PBEsol run on HfGe2 in P6222 finished: mean atomic volume = 17.2 Å3/atom [experiment: HfGe2 (Cmcm): volume = 18.03 Å³/atom (diffraction)]
r2SCAN run on ScWN3 in I4/m finished: calculated min. direct gap = 1.69 eV
r2SCAN run on Au3InSn in No. 59 finished: G-modulus = 10 GPa, Young's modulus = 30 GPa
r2SCAN+rVV10 run on Nb2O5 (niobia) in No. 12 finished: ΔE_f = -2.89 eV/atom [experiment: Nb2O5 (phase not stated): formation enthalpy = -1900 kJ/mol (298 K)]
r2SCAN run on Hf2Zn2GeSi in Pmn21, (120) surface, slab: large finished: DFT-r2SCAN adsorption energy of atomic hydrogen = -0.34 eV
r2SCAN run on SrAl2Te2SeS in No. 160 finished: ΔE_f = -1.21 eV/atom
r2SCAN0 run on Mg7CdWO4(SO4)7 in No. 8 finished: ΔE_f = -2.13 eV/atom
r2SCAN+rVV10 run on HfSnS4 in No. 10 finished: net spin moment = 0.00 Bohr magnetons per atom